HSE06 run on cubic LuNi7O12 (space group #204) finished: calculated band gap = 0.00 eV
mBEEF run on trigonal MgMoF6 (space group #163) finished: magnetic moment = 0.25 μB per atom
HSE06 run on orthorhombic HfTi3O8 (space group #71), +1.6% uniaxial strain along [100] finished: calculated band gap = 3.53 eV
HSE06 run on CsO2Cl (space group Cmcm), +3% biaxial strain in the (100) plane finished: lattice constant a = 6.442 Å, lattice constant b = 7.116 Å, lattice constant c = 8.737 Å, density = 3.323 g/cm³, mean distance to the nearest neighbour = 1.961 Å, shortest distance from Cs to its first shell of neighbours = 3.186 Å
PET-OMat-S (machine-learned potential) run on VPd6Au2 (space group C2/m), +3% shear strain between [001] and [010] finished: energy relative to the unstrained cell = 3.529 meV/atom, shear stress = 2.424 GPa
PBEsol run on tetragonal silver aluminum selenide (space group #140) finished: volume = 20.5 Å³ per atom; vs experiment: AgAlSe2 (I-42d): volume 23.83 Å³/atom (diffraction)
GW (G0W0@r2SCAN) run on tetragonal cadmium metaborate (space group #87), -3.6% uniaxial strain along [001] finished: calculated band gap = 4.88 eV
PET-MAD-S 1.6 (machine-learned potential) run on RuPd2NiSi4 (space group Pm) finished: volume = 13.7 Å³ per atom
PBEsol run on powellite (calcium molybdate), -1% biaxial strain in the (001) plane finished: strain normal to the (001) plane = 0.803 %
PBEsol+SOC run on TiMoCo3Al3 (space group P-4m2) finished: density of states within about 0.2 eV of the Fermi level = 0.700 states/eV per atom
AM05 run on cubic Co7Al (space group #225) finished: volume = 10.5 Å³ per atom
AM05 run on cubic rubidium fluoride (space group #225), on the lattice of CsF (remark: doubtful) finished: hole mass (harmonic mean over directions) = 3.485 m_e
PET-OMAD-S (machine-learned potential) run on CsCaBiBr6 (space group P-31m) finished: bulk modulus = 8 GPa
r²SCAN run on orthorhombic V3Al (space group #63) finished: volume = 13.7 Å³ per atom
HSE06 run on rhombohedral ZnAl4As4S (space group #160) finished: electron effective mass = 0.33 electron masses
WC run on Heusler ZrCo2Sn (space group Fm-3m) finished: magnetic moment = 0.50 μB per atom; vs experiment: saturation moment per atom 0.378 μB (L2_1)
HSE12 run on CCl3F3Si (space group C2/m) finished: calculated smallest direct gap = 8.399 eV
r²SCAN run on monoclinic CoPd3Au2Sn8 (space group #6) finished: mean distance from the Co site to its 8 nearest neighbours = 2.662 Å
WC run on hexagonal Y3NiZn2Al3 (space group #189) (remark: doubtful: it includes the strain energy of another functional's geometry) finished: formation energy = -0.56 eV per atom
PBEsol run on FeCo3Ni4 (space group Immm) finished: volume = 10.5 Å³ per atom
PBEsol+D3(BJ) run on rhombohedral CH6BF4N3 (space group #160), at 2 GPa finished: calculated smallest direct gap = 5.712 eV; vs experiment: CH6BF4N3 (R3m) at ambient pressure: optical gap 6.42 eV (UV transmission cut-off edge)
r²SCAN run on tetragonal Pt4NiAg (space group #123), spins alternating (100) planes finished: volume = 14.9 Å³ per atom
r²SCAN run on triclinic Au8In2Bi (space group #2), +1.6% biaxial strain in the (100) plane finished: volume = 20.4 Å³ per atom
r2SCAN+D3(BJ)-ATM run on orthorhombic CCl2F3I (space group #64), +1.2% uniaxial strain along [001] (remark: doubtful) finished: electron effective mass = 3.20 electron masses
PBEsol run on hexagonal RbKNaP (space group #186) finished: density = 2.357 g/cm³, mean distance to the nearest neighbour = 3.235 Å, lattice constant a = 5.223 Å, lattice constant c = 10.65 Å, mean distance from the P site to its 3 nearest neighbours = 3.015 Å
AM05 run on monoclinic Zr3Ni4Zn2 (space group #12) (remark: doubtful: it includes the strain energy of another functional's geometry) finished: formation energy = -0.36 eV per atom
PET-OMat-S (machine-learned potential) run on cubic BaNiSi (space group #198) finished: bulk modulus = 59 GPa
SCAN run on AlB2-type manganese diboride (space group #191) (remark: not the ground state) finished: volume = 7.8 Å³ per atom; vs experiment: volume 7.92 Å³/atom (diffraction)
HSE06 run on BaBi2Al2O7 (space group R32), -2% uniaxial strain along [0001] finished: calculated band gap = 4.59 eV
PBEsol run on orthorhombic Mn2Fe2CoNi3 (space group #69) (remark: doubtful: the cells may differ in a second way, such as a distortion that only some of them made, so their differences needn't come from the stated change) finished: density of states within about 0.4 eV of the Fermi level = 1.198 states/eV per atom, largest spin moment on one atom = 2.544 μB
SevenNet-0+D3(BJ) (machine-learned potential) run on orthorhombic MgCdGe2O4 (space group #25) (remark: doubtful: it relaxed to a cell whose proportions differ from the given one's by over 8%) finished: formation energy = -1.42 eV per atom
PET-OMAD-S+D3(BJ) (machine-learned potential) run on BeCu2GeS4 (space group I-4) finished: shear modulus (Hill average) = 40.83 GPa, Young's modulus (Hill average) = 107.1 GPa, elastic constant C11 = 130.5 GPa, elastic constant C12 = 80.92 GPa, elastic constant C13 = 77.00 GPa, elastic constant C33 = 124.1 GPa